{"formula": "Mg2NCl", "sg": "R-3m", "xc": "HSE06", "computed band gap [eV]": 3.65}
{"formula": "wurtzite AlN", "sg": "P63mc", "measured": "band gap 6.02 eV (298 K, direct)", "xc": "DD-r2SCANH", "computed band gap [eV]": 6.67}
{"formula": "Sr2Ti3O8", "sg": "No. 65", "xc": "r²SCAN", "computed band gap [eV]": 1.94}
{"formula": "Zr3Cd2O", "sg": "No. 213", "xc": "r2SCAN+rVV10", "computed band gap [eV]": 0.00}
{"formula": "Cs2HgSe2", "sg": "No. 139", "measured": "Cs2HgSe2 (Pbam): optical gap 3.0 eV (at an unstated temperature, by diffuse reflectance, on a powder)", "xc": "HSE06", "computed band gap [eV]": 2.70}
{"formula": "ordered Ga0.5Al0.5Te", "sg": "No. 187", "xc": "r²SCAN", "computed band gap [eV]": 1.10}
{"formula": "BeSiSbP", "sg": "No. 9", "xc": "G0W0 with spin-orbit coupling", "computed band gap [eV]": 1.43}
{"formula": "In2ZrSe3", "sg": "No. 11", "xc": "HSE06", "computed band gap [eV]": 0.37}
{"formula": "W3Sb2O12", "sg": "P21/c", "xc": "HSE06", "computed band gap [eV]": 4.17}
{"formula": "Bi2Se2S", "sg": "No. 166", "xc": "HSE06+D3", "computed band gap [eV]": 0.55}
{"formula": "Bi2TiO5", "sg": "No. 36", "xc": "G0W0 with spin-orbit coupling", "computed band gap [eV]": 4.01}
{"formula": "GeSb2Se4", "sg": "R3m", "xc": "HSE06", "computed band gap [eV]": 0.32}
{"formula": "Sr4SbAsO", "sg": "No. 129", "xc": "HSE06", "computed band gap [eV]": 1.69}
{"formula": "orthorhombic SrIrO3", "measured": "band gap 0 eV (a metal, no gap)", "xc": "r²SCAN", "computed band gap [eV]": 0.00}
{"formula": "Ag2MgGeO4", "sg": "I-4", "xc": "HSE06", "computed band gap [eV]": 1.98}
{"formula": "CaRhBi", "sg": "Pnma", "xc": "GGA-PBEsol", "computed band gap [eV]": 0.00}